Computed values

We ran DFT-PBEsol on RuZrSr2O6 in I4/m, No. 87 (+3.6% biaxial strain in (001), no Poisson relaxation) and found that its density of electronic states g(E) within roughly 0.2 eV on either side of the Fermi level is 0.280 states/eV per atom, its electron spin polarization in an energy window around EF is -94.53 %, its maximum atom-resolved spin moment is 1.400 Bohr magnetons, its E_strain is 36.48 meV/atom and its ⟨σ∥⟩ (tension positive) is 11.99 GPa. When TaGe in F-43m, No. 216 is calculated with LDA (VWN), the density of electronic states g(E) within roughly 0.2 eV on either side of the Fermi level is 0.885 states/eV per atom and the average vF is 3.616 10⁵ m/s. When 1T-niobium(IV) selenide is calculated with PBE+D3(BJ), the density of electronic states g(E) within roughly 0.2 eV on either side of the Fermi level is 0.546 states/eV per atom and the average vF is 5.143 10⁵ m/s. We ran DFT-PBEsol on Heusler Co2FeGe (remark: doubtful) and found that its density of electronic states g(E) within roughly 0.2 eV on either side of the Fermi level is 0.905 states/eV per atom and its electron spin polarization in an energy window around EF is -56.30 %. We ran DFT-PBE on ordered Ta0.5Nb0.5S2 in P-6m2, No. 187 and found that its density of electronic states g(E) within roughly 0.2 eV on either side of the Fermi level is 0.798 states/eV per atom. When ordered Ta0.75Nb0.25 in Cmmm, No. 65 is calculated with DFT-PBEsol, the density of electronic states g(E) within roughly 0.2 eV on either side of the Fermi level is 1.440 states/eV per atom and the average vF is 4.464 10⁵ m/s. We ran r2SCAN+D3(BJ) on In2NSb in P3m1, No. 156 and found that its density of electronic states g(E) within roughly 0.2 eV on either side of the Fermi level is 0.306 states/eV per atom. We ran DFT-PBE on AlB2-type VB2 in P6/mmm and found that its density of electronic states g(E) within roughly 0.2 eV on either side of the Fermi level is 0.414 states/eV per atom, its average vF is 4.813 10⁵ m/s, its orientationally averaged unscreened plasma frequency is 5.989 eV, its free-carrier plasma energy in the ab plane is 5.700 eV, its intraband plasma frequency ωp (E ∥ c) is 6.529 eV and its mean ρ0 × λ over crystal directions is 7.233 10⁻¹⁶ Ω m². When NiPdPtCo in Pm, No. 6 (+0.5% biaxial strain parallel to (001)) is calculated with DFT-PBEsol, the density of electronic states g(E) within roughly 0.2 eV on either side of the Fermi level is 1.264 states/eV per atom, the electron spin polarization in an energy window around EF is -63.85 %, the maximum atom-resolved spin moment is 1.905 Bohr magnetons, the E_strain is 0.555 meV/atom and the ⟨σ∥⟩ (tension positive) is 1.390 GPa. When SnTa3 in Pm-3n, No. 223 (+2.4% biaxial strain in (001), no Poisson relaxation) is calculated with DFT-PBE, the density of electronic states g(E) within roughly 0.2 eV on either side of the Fermi level is 1.126 states/eV per atom, the E_strain is 26.90 meV/atom and the ⟨σ∥⟩ (tension positive) is 9.006 GPa. We ran DFT-PBE on rhombohedral bismuth iron oxide (uniaxially strained by -1% along [11-20]) (remark: not the ground state) and found that its density of electronic states g(E) within roughly 0.2 eV on either side of the Fermi level is 0.603 states/eV per atom, its electron spin polarization in an energy window around EF is -56.17 %, its maximum atom-resolved spin moment is 3.340 Bohr magnetons, its E_strain is 0.530 meV/atom and its applied uniaxial stress (σ > 0 for tension) is -1.107 GPa. When unstrained BiFeO3 (rhombohedrally distorted perovskite, R3c) is measured, the ordered moment is 4.11 μB (single crystal, for Fe). When ZnHgMg2O4 in P4/mmm, No. 123 (+1.5% biaxial strain parallel to (100)) is calculated with revTPSS, the density of electronic states g(E) within roughly 0.2 eV on either side of the Fermi level is 0.088 states/eV per atom.